Q: What does GGA-PBEsol give for HfMoTi2N4 (P4mm)?
A: The volume is 10.0 Å³/atom.

Measurements on unstrained SiC (R3m) find a volume of 10.33 Å³/atom (diffraction).
Task: estimate the LDA result for SiC (P-6m2) (-1.5% biaxial strain in the (0001) plane).
Answer: volume 12.9 Å³/atom

Q: What does PET-OMat-S (machine-learned potential) give for rock salt SrTe (Fm-3m)?
A: The volume is 38.0 Å³/atom.

As measured, unstrained Zr2Ag (I4/mmm) has a volume of 21.08 Å³/atom (diffraction).
Task: estimate the PET-OMat-S (machine-learned potential) result for Zr2Ag (I4/mmm) ((001) biaxial strain, ε = -0.75%).
Answer: volume 21.4 Å³/atom

In experiments on ScAu (Pm-3m), the volume is 19.14 Å³/atom (diffraction).
Q: What does GGA-PBEsol give for ScAu (R-3m)?
A: The volume is 18.9 Å³/atom.

Experimentally, NiAl (Pm-3m) has a volume of 11.96 Å³/atom (diffraction).
Q: What does MEAM (force field) give for B2 NiAl (Pm-3m)?
A: The volume is 11.9 Å³/atom.

Measurements on Zn (P63/mmc) at ambient pressure find a volume of 15.21 Å³/atom (diffraction).
Task: estimate the GGA-PBEsol result for hcp Zn (P6_3/mmc) (pressurized to 4 GPa).
Answer: volume 13.7 Å³/atom

Q: What does GGA-PBE give for L12 ScAl3 (pressurized to 10 GPa)?
A: The volume is 15.7 Å³/atom.